Computed values

DFT (r2SCAN) predicts that CuGaSSe (Cc) has a theoretical direct band gap of 0.633 eV. In experiments on CuGaSSe (I-42d), the band gap is 2.08 eV (experimental value quoted from Samanta).
GW (G₀W₀@PBE) gives In2Si2O7 (C2/m) a theoretical direct band gap of 4.670 eV.